Calculated properties

crednerite (CuMnO2)
functional: r2SCAN
atomic volume: 11.4 Å³/atom
experiment: volume = 11.38 Å³/atom (diffraction)